Benchmark for orthorhombic PdS2 (Pbca)

Band gap: calculated: vdW-DF-cx 0.00 eV; DD-RSH-CAM with spin-orbit coupling, on the r2SCAN structure 1.37 eV; PBEsol 0.00 eV; LDA 0.00 eV; r2SCAN+rVV10 0.07 eV; revPBE+D3 0.00 eV; an optimally tuned hybrid with spin-orbit coupling, on the r2SCAN structure 1.12 eV; PBE 0.71 eV; LC-ωPBE, on the r2SCAN structure 6.05 eV; PBEsol-1/2, on the r2SCAN+rVV10 structure 0.09 eV; HSE06 0.86 eV; optB88-vdW 0.00 eV; r2SCAN 0.37 eV; PBE0 2.45 eV | expt.: 0.7 eV; 0.8 eV (powder, upper end of quoted experimental range 0.7-0.8 eV)
Formation energy: calculated: r2SCAN-L -0.326 eV/atom; HSE06 -0.402 eV/atom; PBE -0.29 eV/atom; optB88-vdW -0.399 eV/atom; PET-MAD (a learned potential that was trained on r2SCAN), at its own relaxed structure and not DFT's -0.344 eV/atom; revTPSS -0.187 eV/atom; rev-vdW-DF2 -0.317 eV/atom; vdW-DF-cx -0.312 eV/atom; r2SCAN -0.344 eV/atom; HSE06+D3 -0.382 eV/atom; LDA -0.367 eV/atom; OFR2 -0.332 eV/atom; PBEsol -0.335 eV/atom; PBE0 -0.413 eV/atom | expt.: -78 kJ/mol, or -0.27 eV per atom (formation enthalpy, give or take 0.044, at 298 K); -81.2 kJ/mol, or -0.281 eV/atom (formation enthalpy, 298 K); -19.4 kcal/mol, or -0.28 eV/atom (formation enthalpy, 298 K); -78.211 kJ/mol, or -0.2702 eV/atom (formation enthalpy, 298 K)